DFT results

Experiment gives K3BP2 (C2/c) a = 9.362, b = 8.894, c = 9.013 Å (on the paper's own axes). Experiment gives K3BP2 (monoclinic) a density of 1.802 g/cm³ (single crystal, X-ray density).
Q: What does DFT-r2SCAN give for K3BP2 in C2/c?
A: The lattice parameter a is 9.336 Å, the b lattice parameter is 8.864 Å, the c-axis lattice parameter is 9.019 Å, the mass density is 1.815 g/cc, the average nearest-neighbor distance is 2.449 Å and the conventional-cell β is 111.3 °.

Q: What does vdW-DF-cx give for HfSnZrSe5Te in Cm?
A: The volume is 26.6 Å3/atom.

Q: What does SevenNet-0 (machine-learned potential) give for ZnGaAl in F-43m?
A: The volume is 18.1 Å3/atom.

Q: What does vdW-DF give for RuNiZn2 in P4/mmm?
A: The volume is 13.5 Å3/atom.

Q: What does BLYP give for MgS2 in Pa-3?
A: The volume is 20.1 Å3/atom.

Task: estimate the DFT-PBEsol result for Ca2FeO3 in P-3m1 (remark: without LO-TO splitting).
Answer: top zone-centre optical mode 497 cm-1

Q: What does r2SCAN+SOC give for Sr2Au in P-3m1?
A: The volume is 42.2 Å3/atom.

Q: What does DFT-PBEsol give for AuAgF6 in P312?
A: The conduction-band effective mass is 1.15 m0.